DFT results

| compound | symmetry | system | theory | remark | result | lab value |
|---|---|---|---|---|---|---|
| Co3Ni3PdZn | #99 | -1% biaxial strain in the (110) plane | CHGNet 0.3.0 (machine-learned potential) | - | E_strain 1.066 meV/atom; avg. in-plane stress (+ = tension) -1.416 GPa | - |
| TiNbO4 | #115 | at 3 GPa | optB88-vdW | - | magnetic moment per atom 0.15 Bohr magnetons per atom | - |
| B4N3P | P-6m2 | - | DFT (LDA) | - | conduction-band effective mass 0.07 m_e | - |
| HfZrN2 | R-3m | - | PW91 | - | volume per atom 12.0 Å³ per atom | - |
| PtPd2NiSi4 | #6 | at 4.5 GPa | DFT-PBE | - | DOS within ~0.2 eV of E_F 0.275 states/eV per atom | - |
| Cd2AsI | - | atomically thin sheet, on the lattice of Cd2AsBr | PET-OMat-S (machine-learned potential) | - | lowest optical-branch frequency at the BZ center (negative for an imaginary mode) 32.38 cm^-1 | - |
| WS3 | #129 | - | optB88-vdW | - | volume per atom 29.4 Å³ per atom | - |
| tetragonal BaTiO3 | - | +2.4% uniaxial strain along [001] | DFT-PBE | - | E_strain 0.846 meV/atom; longitudinal stress in uniaxial tension (+) or compression (−) 0.978 GPa | - |
| InAlP2 | #115 | - | DFT-PBE | - | calculated minimum direct energy gap 1.570 eV | In0.5Al0.5P (zincblende random alloy, F-43m): smallest direct gap = 2.6 eV (film, low-temperature optical absorption) |
| Mo2SeTe3 | #156 | - | PBE+D2 | - | calculated minimum direct energy gap 0.910 eV | - |
| ScPb2TaO6 | Amm2 | - | DFT-PBEsol | - | bulk modulus K 121 GPa | - |
| Ge5SiN8 | #216 | +0.5% uniaxial strain along [001] | DFT-PBE | - | volume per atom 10.0 Å³ per atom | - |
| Ge4SSe7 | #5 | +0.5% biaxial strain in the (010) plane | PET-OMat-S+D3(BJ) (machine-learned potential) | doubtful: it relaxed to a cell whose proportions differ from the given one's by over 8% | volume per atom 25.9 Å³ per atom | - |
| CaPb3Se2S2 | P4/mmm | - | DFT-PBEsol | - | lowest optical-branch frequency at the BZ center (negative for an imaginary mode) 32.26 cm^-1 | - |
| Ge3S4Se2 | - | sheet, on the lattice of Sn3S4Se2 | DFT-PBEsol | doubtful | electron affinity 5.89 eV | - |
| SrCa2F6 | #139 | +2% biaxial strain in the (001) plane, other dimensions held | r2SCAN+D3(BJ) | - | lowest optical-branch frequency at the BZ center (negative for an imaginary mode) 97.54 cm^-1; one-third of the trace of the high-frequency dielectric tensor 2.164; directionally averaged long-wavelength refractive index 1.471; birefringence Δn (n_e − n_o) -0.005 | - |